Simulation summary

formula & symmetry & functional & equilibrium volume at room temperature (r2SCAN + phonons) [Å³ per atom] & experiment \\
\hline
ThTaN3 & Pnma & r²SCAN, at 300 K with vibrations & 13.25 & - \\
trigonal SnV2I6 & P-31m, no. 162 & r²SCAN+rVV10, at 300 K with vibrations & 36.03 & - \\
chalcopyrite magnesium silicon arsenide & - & r²SCAN, at 300 K with vibrations & 23.55 & - \\
cubic K2LaSb3O10 & P23, no. 195 & r²SCAN, at 300 K with vibrations & 14.20 & - \\
cubic La2O3 & Ia-3 & r²SCAN, at 300 K with vibrations & 18.58 & volume 18.62 Å³/atom (diffraction) \\
LaRuOsSi2 & I-4m2 & r²SCAN, at 300 K with vibrations & 18.07 & - \\
monoclinic ThB4O8 & C2/c, no. 15 & r²SCAN, at 300 K with vibrations & 8.77 & - \\
triclinic Ca2PbZrO6 & P-1, no. 2 & r²SCAN, at 300 K with vibrations & 14.22 & - \\
hexagonal Zr5ZnSn3 & P63/mcm, no. 193 & r²SCAN, at 300 K with vibrations & 21.51 & - \\
MnTi2N3 & P-3m1 & r²SCAN, at 300 K with vibrations & 9.63 & - \\
orthorhombic LaIrO3 & Pnma, no. 62 & r²SCAN, at 300 K with vibrations & 12.85 & - \\
orthorhombic Zr36Ni11BiN12 & Pmm2, no. 25 & r²SCAN, at 300 K with vibrations & 16.55 & - \\